Computed values

Formula	Symmetry	System	experiment	Functional	Cell volume per atom [Å^3/atom]
BiVO4	I-42m	-	BiVO4 (Pbcn): volume 13.51 Å³/atom (diffraction)	DFT-r2SCAN	13.7
NaCa2Ga2N2F	P4/nmm	-	-	DFT-r2SCAN	15.2
SrCu6O4	Pban	-	-	r2SCANh	14.9
CsSi8H	P21/m	-	-	DFT-r2SCAN	21.4
Ga3AsP3H3	P63mc	no spin	-	HSEsol	17.2
Cu12Be3Si4	I-43d	-	-	DFT-r2SCAN	11.2
Sc3SeS2	P-3m1	-	-	DFT-r2SCAN	18.6
Pt2SnO6	C2/m	-	-	DFT-HSE06	11.7